We ran CHGNet 0.3.0 (machine-learned potential) on Heusler TiFe2Sn (+0.5% biaxial strain in the (001) plane) and found that its V/N is 13.8 Å³ per atom. When unstrained TiFe2Sn (Fm-3m) is measured, the volume is 14.01 Å³/atom (diffraction).
We ran DFT (LDA) on ZrTaC2 [R-3m] and found that its DOS near E_F (about ±0.2 eV) is 0.284 states/eV per atom and its average Fermi velocity is 7.172 10⁵ m/s.
When BaAl2Te4 [I422] is calculated with DFT-PBEsol, the lattice parameter a is 8.464 Å, the unit-cell parameter c is 6.642 Å, the theoretical density is 4.898 g/cm^3 and the nearest-neighbor distance averaged over all atoms is 2.767 Å.
We ran AM05 on W2CoNiSi2 [R-3m] and found that its DOS near E_F (about ±0.2 eV) is 0.637 states/eV per atom, its spin polarization near E_F is 5.97 % and its max. atomic spin moment m_s is 0.730 μB.
We ran RPBE on an ultrathin sheet of CdTiCl6 and found that its electron affinity is 5.82 eV.
We ran PW91 on an ultrathin sheet of ordered MoSe1.75S0.25 (+2% biaxial strain in its plane) (remark: doubtful) and found that its electron affinity is 4.05 eV.
When α-silicon nitride (+1% biaxial strain in the (0001) plane) is calculated with DFT-PBE, the V/N is 10.8 Å³ per atom. Experiment gives unstrained Si3N4 (P31c) a volume of 10.49 Å³/atom (diffraction).
When IrV3O6 [R3m] is calculated with DFT-PBE (remark: doubtful), the unit-cell parameter c is 19.86 Å and the average Ir-site bond length (3 nearest neighbors) is 1.980 Å.
We ran hybrid DFT (HSE06) on ordered In0.5Al0.5N [P3m1] (+3% uniaxial strain along [0001]) and found that its computed minimum direct band gap is 1.470 eV. As measured, In0.5Al0.5N (alloy, wurtzite, P63mc) has an optical gap of 2.56 eV (film, sputtered on sapphire, degenerate n-type 10^20-10^21 cm-3, Burstein-Moss shifted).
We ran AM05 on a sheet of BiSb3Te6 and found that its E_vac − E_VBM is 4.95 eV.
When K2BiCPO7 [P21/m] (+1.5% uniaxial strain along [100]) is calculated with DFT-PBEsol, the strain energy is 0.231 meV atom⁻¹ and the uniaxial tensile stress (negative in compression) is 0.477 GPa.
When ordered Ge0.625Sn0.375 [P3m1] is calculated with PBE+D3, the DOS near E_F (about ±0.2 eV) is 0.064 states/eV per atom.